Q: What does GLLB-SC give for tetragonal ordered ZnS0.5Te0.5 (space group No. 115) (ε_biax = -2.25% in the (110) plane, all other strains zero)?
A: The hole mass (harmonic mean over directions) is 0.276 m_e.

Task: estimate the DFT (PBEsol) result for tetragonal Mg1 O4 V2 (space group No. 141) (ε_biax = -0.5% in the (001) plane) (remark: doubtful: differences from other cells or methods may come from unequal k-meshes, smearings or other settings).
Answer: largest spin moment on one atom 1.265 μB
When unstrained Mg1 O4 V2 (I41/amd) is measured, the ordered moment is 0.7 μB (for V, neutron diffraction).

Task: estimate the DFT (PBE) result for rhombohedral B1 N2 Sc1 (space group No. 160) (using the InBN2 cell parameters).
Answer: calculated smallest direct gap 2.545 eV

Q: What does r2SCAN meta-GGA give for Li3CuB4C4 (space group P2/m)?
A: The calculated smallest direct gap is 0.459 eV.